Computed values

Formula; Space group; Case; lab value; Method; Remark; Result
Ta3Si5C8; Pm; In substituting for Si (site 3 of 5), 1 in 10; -; r²SCAN+SOC; -; density of states within about 0.4 eV of the Fermi level 0.324 states/eV per atom
Ba2Sr7; P-3m1; neutral Ba interstitial, 36-atom cell; -; LDA; -; density of states within about 0.4 eV of the Fermi level 1.177 states/eV per atom
hexagonal Ru7Co; P-6m2, No. 187; -; -; PBEsol; -; "density of states within about 0.2 eV of the Fermi level 0.867 states/eV per atom; spin polarisation near the Fermi level -2.45 %; shear modulus (Hill average) 197.3 GPa; Young's modulus (Hill average) 493.1 GPa; elastic constant C11 597.5 GPa; elastic constant C12 201.7 GPa"
Pd6AgZn2; Fmmm; -; -; PBEsol; -; density of states within about 0.2 eV of the Fermi level 0.565 states/eV per atom
(010)-oriented monoclinic Sc4S5Se surface; C2/m, No. 12; thickness t = 7.4 Å; -; rev-vdW-DF2; -; electron affinity 4.83 eV
orthorhombic UWB4; Cmmm, No. 65; neutral point defect Va_B (site 1 of 3), supercell of 24 atoms; -; OFR2; doubtful; net spin moment of the cell 4.084 μB
(11-20)-oriented trigonal BeCdSSe surface; P3m1, No. 156; thickness t = 17.1 Å; -; HSE06; -; electron affinity 3.24 eV
Cr2Rh; Fd-3m; Co substituting for Rh, 1 in 8; -; PBEsol; -; density of states within about 0.4 eV of the Fermi level 0.911 states/eV per atom
orthorhombic Pd3Se2; Cmcm, No. 63; point defect Br_Se (8-fold site), 1 out of 12; -; HISS; -; density of states within about 0.4 eV of the Fermi level 0.410 states/eV per atom
trigonal Sr3CaAl8; P3m1, No. 156; neutral point defect Va_Sr (next to 12 Al and 4 Sr), supercell of 36 atoms; -; BEEF-vdW; -; density of states within about 0.4 eV of the Fermi level 0.503 states/eV per atom
trigonal HfZr3Sb2P2; P3m1, No. 156; -; -; PBEsol; -; density of states within about 0.4 eV of the Fermi level 0.293 states/eV per atom
skippenite (Bi2Se2Te); R-3m; -; Bi2Se2Te (alloy, R-3m): band gap = 0.25 eV (ARPES at 10-80 K); rVV10; -; "calculated widest gap near the Fermi level 0.468 eV; calculated gap between filled and empty levels 0.468 eV"
(010)-oriented monoclinic Sr6GeN2 surface; C2/m, No. 12; thickness t = 10.5 Å; -; PET-OMat-S (machine-learned potential); -; surface energy 0.27 J/m2
monoclinic TaSe3; P21/m, No. 11; point defect Pt_Ta (site 2 of 2), 1 out of 8; -; rev-vdW-DF2; -; density of states within about 0.4 eV of the Fermi level 0.298 states/eV per atom
trigonal SrSn2Te3; P-3m1, No. 164; -; -; OFR2; -; hole mass (harmonic mean over directions) 0.191 m_e
(10-10)-oriented trigonal NbMo2 surface; P-3m1, No. 164; thickness t = 7.8 Å; -; r2SCAN; -; density of states within about 0.2 eV of the Fermi level 0.814 states/eV per atom
Fe6Al2B; P-62m; -; -; MS-B86bl; -; magnetic moment 1.48 μB/atom
(010)-oriented orthorhombic Pd4Ni2Ge2Si surface; Amm2, No. 38; thickness t = 21.7 Å; -; HISS; -; density of states within about 0.2 eV of the Fermi level 0.184 states/eV per atom
(10-11)-oriented trigonal Li2ZrF6 surface; -; thickness t = 9.5 Å; -; HSE06; -; calculated band gap 8.57 eV
SrMg2I6; -; sheet; -; HSE12s; -; electron affinity 2.66 eV
(100)-oriented monoclinic Zr2MoN3 surface; C2/m, No. 12; thickness t = 17.1 Å; -; BEEF-vdW; -; work function 3.98 eV
monoclinic HfZr2MoC4; C2/m, No. 12; -; -; PET-OMat-S (machine-learned potential); -; lowest optical phonon at the zone centre (negative if imaginary) 113.8 cm⁻¹
Sr4RhAg; -; slab model of the (010) surface, about 14 Å thick, orientation given in the ordered crystal's axes, with calcium in place of the outermost strontium; -; r2SCAN; -; work function 2.81 eV
Tl2CdGeS4; I-42m; (001) surface, 6.5 Å film; -; HSE06; -; ionization potential 6.06 eV
triclinic Pd13B2; P-1, No. 2; point defect Li_Pd (site 6 of 7), 1 out of 26; -; r2SCAN; -; "lattice constant a 4.892 Å; lattice constant b 6.275 Å; lattice constant c 7.604 Å; mean distance from the doped site to its nearest neighbour 2.324 Å; change in volume per atom -0.331 %"
tetragonal Mg6CdZnS8; P4/mmm, No. 123; point defect As_S (next to 6 Mg), 1 out of 16; -; HSE06; doubtful; "calculated widest gap near the Fermi level 0.426 eV; net spin moment of the cell 1 μB; largest spin moment on one atom 0.444 μB"
(10-10)-oriented hexagonal Mg3Pt2PdGa3 surface; P-62m, No. 189; thickness t = 18.1 Å; -; PBEsol; doubtful; density of states within about 0.2 eV of the Fermi level 0.361 states/eV per atom
WTi2Si2C5; R3m; -; -; r2SCAN; -; "lattice constant a 3.178 Å; lattice constant c 40.97 Å"
rhombohedral InGa5Al2As8; R3m, No. 160; neutral point defect In_Ga (site 3 of 5), supercell of 48 atoms; -; r2SCAN; -; "mean outward shift of the defect site's first shell of neighbours 0.135 Å; largest shift of a host atom 0.154 Å"
cubic Ba2SrCa; F-43m, No. 216; -; -; PBEsol; -; bulk modulus 11 GPa
wurtzite InAs; P63mc, No. 186; point defect Nb_In, 1 out of 18; -; r²SCAN+D3(BJ); doubtful: the moment doesn't fit the electron count, so bands are partly filled on this k-mesh; "net spin moment of the cell 1.75 μB; largest spin moment on one atom 1.151 μB"
orthorhombic Ta5Si3; Fmmm, No. 69; point defect Sn_Si (site 1 of 3), 1 out of 12; -; PBEsol; -; substitution energy 1.62 eV